Calculated properties

formula; space group; case; theory; remark; theoretical Eg [eV]; observed
HfCa₄N₄; P1̄; -; PBE0@PBE; -; 2.91; -
CaGa2; R-3m; on the lattice of CaSi2; PBEsol; -; 0.00; -
Bi₂Pb₂Se₅; P3̄m1; (0001) biaxial strain, ε∥ = +2%, ε⊥ = 0; HSE06@PBE; -; 0.87; -
CrMg₂SeO₈; Amm2; -; HSE03; -; 3.57; -
Cd4Mg3ZnTe8; I-4m2; -; mBJ; -; 2.31; -
Hf₂W₂S₃Te₅; Pm; -; rev-vdW-DF2; -; 0.00; -
tetragonal perovskite TiPbO₃; -; under biaxial strain of +3.6% in the (100) plane; PBE; -; 1.76; -
Cr₃ZrN₄; Cmmm; -; HSE03; not the ground state; 0.00; -
AlAgPt₂Mo₁₂; P2/m; under biaxial strain of -2% in the (010) plane; LDA; -; 0.00; -
La2ScAlO6; P4/mmm; -; HSE06; -; 4.36; -
Zn₂SeTe; P4̄m2; -; PBE; -; 1.03; ZnSe0.5Te0.5 (alloy, F-43m): band gap 2.12 eV
Ga₂InN₂Sb; Imm2; under biaxial strain of +2% in the (001) plane; RPBE+D3; -; 0.00; -
ScAgSe₂; I4₁/amd; uniaxially strained by +2% along [110]; PBE; -; 0.20; -
AgAu6In5; P3m1; -; LDA; -; 0.00; -
CuPt-ordered AlGaAs₂; -; pressure: 0.5 GPa; LDA; -; 0.55; -
ZrSc₂BaO₆; R32; -; HSE03; -; 4.27; -
SnCu₃; P6₃/mmc; uniaxial ε_[11̄00] = +3%, ε⊥ = 0; LDA; -; 0.00; unstrained SnCu3 (Cmcm): band gap 0 eV (metallic, no gap)
AlGa₂InSb₄; Pmm2; uniaxially strained by -1.5% along [100]; r²SCAN; -; 0.53; -
SnWO5; I4mm; at 5 GPa; HSE06@PBE; -; 4.04; -
Mg₄GeSiO₈; P3m1; -; r²SCAN; -; 4.74; -
TaC; P6̄2m; -; r2SCAN+SOC; -; 0.00; -
Mo₃TiS₆Se₂; -; two-dimensional crystal, +3% in-plane biaxial strain; MS2; doubtful: the gap is so narrow that the bands may be crossed or inverted; 0.13; -
MoHfO₅; Pm; -; PBE; -; 0.60; -
KBiZr2O6; Pmm2; at 5 GPa; HSE06@PBE; -; 4.94; -